Computed values

Sc3AsS2 (space group Immm); r2SCAN meta-GGA; bulk modulus K: 100 GPa
TiTa2C2 (space group C2/c), H_i; r2SCAN meta-GGA; binding energy of a single interstitial H atom: 0.52 eV; V(host + one H atom) − V(host): -0.2 Å³; Δμ_tot of the cell upon incorporation of a single H atom: 0.00 μB
Ni5GeSi (space group P4/mmm); r2SCAN meta-GGA; volume: 11.5 Å³ per atom
Ca2Pd6Sb (space group Fm-3m), (211) face; r2SCAN meta-GGA; surface energy: 1.14 J/m2
cadmium indium sulfide (space group I-4); r2SCAN+rVV10; crystallographic density Dx: 4.38 g/cm3; signed distance to the hull of all other phases (positive above): 59 meV/atom; cohesion energy: 3.46 eV per atom [experiment: CdIn2S4 (Fd-3m): density = 5 g/cm³]
Hf3Nb2Ga3 (space group P63/mcm), (11-20) face; r2SCAN meta-GGA; surface energy: 2.43 J/m2
AgAl5Se8 (space group F-43m); HSE06 hybrid DFT; calculated bandgap: 1.36 eV
kotulskite (PdTe) (space group P63/mmc), (10-10) surface; the study of adsorption in BEEF-vdW (on RPBE's structures); BEEF-vdW ensemble uncertainty in the H adsorption energy: 0.12 eV; BEEF-vdW ensemble uncertainty in the S adsorption energy: 0.18 eV; BEEF-vdW ensemble uncertainty in the adsorption energy difference between H and S: 0.10 eV
Ti4CN2 (space group Cmcm), (001) face; r2SCAN+rVV10; surface energy: 2.36 J/m2
Hf5NiSb3 (space group P63/mcm); r2SCAN meta-GGA; net magnetization: 0.00 μB/atom
CaCu5 (space group P6/mmm); r2SCAN meta-GGA; net magnetization: 0.00 μB/atom
Mg2RhIn5 (space group P4/mmm); r2SCAN meta-GGA (remark: the magnetic order is undecided); net magnetization: 0.03 μB/atom
ErBiO3 (space group R3c); r2SCAN+rVV10; crystallographic density Dx: 9.31 g/cm3
MgAlSiN3 (space group Cc); r2SCAN meta-GGA; calculated bandgap: 4.39 eV
Ac2O3 (space group P-3m1); G0W0 with the Bethe-Salpeter equation (from r2SCAN) (remark: estimated for the indirect exciton, with the direct one at 5.04 eV); calculated optical gap E_opt from G_0W_0 plus the Bethe-Salpeter equation: 4.78 eV
orthorhombic germanium monosulfide (space group Pnma); G0W0 with spin-orbit coupling; calculated bandgap: 1.82 eV [experiment: band gap = 1.65 eV (orthorhombic, direct)]
FeCo2Sn2 (space group Pmma); r2SCAN meta-GGA; volume: 15.4 Å³ per atom
L21 Co2FeGe; r2SCAN+rVV10; crystallographic density Dx: 8.90 g/cm3; signed distance to the hull of all other phases (positive above): -27 meV/atom; cohesion energy: 4.97 eV per atom; electronic DOS g(EF): 0.15 per eV per atom
arsenopyrite-type rhodium diantimonide; r2SCAN+rVV10; net magnetization: 0.00 μB/atom
Ti3Ru4Si (space group R-3m), (11-20) face; r2SCAN meta-GGA; surface energy: 2.78 J/m2
KPd4Se2 (space group Cmmm); r2SCAN meta-GGA; volume: 20.5 Å³ per atom
Ca2CdAs2 (space group Cm); r2SCAN+rVV10; crystallographic density Dx: 4.62 g/cm3; signed distance to the hull of all other phases (positive above): -49 meV/atom; cohesion energy: 3.50 eV per atom
platinum sesquisulfide (space group R-3m); r2SCAN+rVV10; net magnetization: 0.00 μB/atom
NaSbBr4 (space group P2/c); r2SCAN+rVV10; volume: 32.5 Å³ per atom
Sr3Ga2O6 (space group P21); r2SCAN meta-GGA; formation energy per atom: -2.61 eV per atom
Na15Sn4 (space group I-43d); r2SCAN meta-GGA; volume: 29.4 Å³ per atom [experiment: volume = 29.85 Å³/atom (diffraction)]
Rb16K7BaRh8Cl48 (space group Cm); HSEsol; volume: 32.4 Å³ per atom
AgIn3As2Se2 (space group P-4m2); HSE06+D3; calculated bandgap: 0.61 eV
TlAg7Au8F32 (space group I422); PBE0; crystallographic density Dx: 6.70 g/cm3; signed distance to the hull of all other phases (positive above): 3 meV/atom
Ga2AlAsTe3 (space group Cm); HSE06 hybrid DFT; calculated minimum direct band gap: 0.84 eV; calculated band gap including spin-orbit coupling: 0.74 eV
ScGaO3 (space group Pm-3m); r2SCAN meta-GGA; shear modulus μ: 104 GPa; Young's modulus E: 268 GPa
ilmenite potassium metaantimonate; DD-RSH-CAM with spin-orbit coupling; offset of the lowest direct gap above the band gap calculated with DD-RSH-CAM: 0.13 eV